DFT results

Formula & Symmetry & Functional & Remark & Theoretical energy band gap [eV] & expt. \\
\hline
Pm$_4$SmN$_5$ & I4 & DFT-r2SCAN & 4f levels left out & 0.19 & - \\
Na2NiAlO4 & P2/m & DFT-HSE06 & - & 1.89 & - \\
C$_{10}$H$_{14}$N$_8$O$_4$S$_2$ & P2$_1$/c & DFT-HSE06 & - & 4.99 & - \\
CdBeO$_2$ & Pna2$_1$ & DFT-HSE06 & - & 2.90 & - \\
KNa$_2$At$_3$ & I4/mmm & DFT-HSE06 & - & 3.46 & - \\
18H-SiC & - & DFT-HSE06 & - & 2.89 & SiC (6H, P63mc): band gap 3.0 eV (indirect) \\
KMnAuS$_2$ & Cmme & DFT-HSE06 & - & 2.37 & - \\
La$_2$GaSb$_4$ & P$\bar{4}$m2 & r2SCAN+rVV10 & - & 0.00 & - \\
SrLa$_3$Bi$_4$ & P2/c & r2SCAN+rVV10 & - & 0.00 & - \\
monoclinic SnCuAg2Se3S & Cm, monoclinic & r2SCAN+rVV10 & - & 0.00 & - \\
AlV$_3$O$_6$ & C2 & DFT-HSE06 & - & 1.38 & - \\
CaFeIn$_4$ & Pmma & DFT-r2SCAN & - & 0.00 & - \\
C3S2Cl4 & P21/c & DFT-HSE06 & - & 2.68 & - \\
CrSnIrO$_6$ & P4$_2$nm & DFT-HSE06 & - & 1.17 & - \\
Ca$_2$InN$_2$ & C2/m & DFT-HSE06 & - & 0.00 & - \\
Ti6Co2Pt & Immm & DFT-r2SCAN & - & 0.00 & - \\
RbCeNiSe$_3$ & Cmcm & DFT-HSE06 & - & 1.18 & - \\
Ba2(O2)F2 & C2/m & DFT-HSE06 & - & 5.03 & - \\
CsBi$_3$S$_5$ & Pnma & DFT-HSE06 & - & 1.99 & - \\
Th$_2$ScAl$_3$ & P6$_3$/mmc & DFT-r2SCAN & - & 0.00 & - \\
Fr$_3$Be$_2$F$_8$ & R$\bar{3}$m & DFT-HSE06 & - & 0.00 & - \\
Na$_3$MnSc$_2$S$_6$ & C2/m & DFT-r2SCAN & - & 0.00 & - \\
Cu2MnI4 & P-42m & DFT-HSE06 & - & 3.25 & - \\
CdSn2F6·6H2O & P-1 & DFT-HSE06 & - & 5.31 & - \\
Ba$_2$UVO$_6$ & R$\bar{3}$m & r2SCAN+U & - & 0.92 & - \\
Sc$_2$HfSe$_4$ & Cmmm & DFT-HSE06 & - & 0.00 & - \\
MgAm$_2$(BO$_3$)$_2$ & C2/m & DFT-HSE06 & - & 1.65 & - \\
Gd3TaO7 & C2221 & DFT-HSE06 & - & 5.10 & - \\
KSn$_2$(AsO$_4$)$_3$ & R$\bar{3}$c & DFT-HSE06 & - & 4.17 & - \\
Td-WTe$_2$ & - & DFT-HSE06 & - & 0.00 & WTe2 (1T' monolayer, Pmn21): band gap 0.06 eV (monolayer, film, doped, ARPES) \\
CrPO$_4$ & Pnma & DFT-HSE06 & - & 4.40 & - \\
Sr$_2$PdCu$_3$Sb$_4$ & P$\bar{4}$m2 & DFT-r2SCAN & - & 0.00 & - \\